Computed values

Q: What does PET-OMat-S+D3(BJ) (machine-learned potential) give for Na2CaS2 (space group P-3m1)?
A: The lowest optical phonon at the zone centre (negative if imaginary) is 137.6 cm⁻¹.

Task: estimate the DFT-PBEsol result for SnCa3Se4 (space group Pm-3m).
Answer: energy of formation -1.63 eV per atom

Task: estimate the DFT-HSE06 result for cadmium gallium oxide (space group Fd-3m) (on the lattice of ZnGa2O4).
Answer: computed smallest direct gap 4.168 eV
When unstrained CdGa2O4 (Fd-3m) is measured, the band gap is 3.5 eV (powder, diffuse reflectance).

Q: What does DFT-PBEsol give for CdLiPTe4 (space group I-4) (remark: without LO-TO splitting)?
A: The top optical phonon is 353 cm⁻¹.